Computed values

[PBEsol+DMFT] ZrNiGe (Pnma), +1% uniaxial strain along [100]: calculated energy band gap = 0.00 eV
[DFT-HSE06] layered perovskite Sr2MoO4 (I4/mmm), +3.6% shear strain between [110] and [001]: calculated energy band gap = 0.00 eV [expt.: unstrained Sr2MoO4 (I4/mmm): band gap 0 eV (a metal, no gap)]
[DFT-HSE06] Fe2MnNiGe8 (Immm): calculated energy band gap = 0.00 eV
[optPBE-vdW] TlBiSTe (R3m), on the lattice of KBiSTe: calculated energy band gap = 0.65 eV
[HSE06@PBE] YAuO2 (P6_3/mmc), -1.5% uniaxial strain along [11-20]: calculated energy band gap = 3.31 eV
[TASK] Ag2ZnSnS4 (P-42c): calculated energy band gap = 1.43 eV
[vdW-DF] MgSc2N (P6_3/mmc): calculated energy band gap = 0.00 eV
[WC] Ca5Au4Al (P4/mmm): calculated energy band gap = 0.00 eV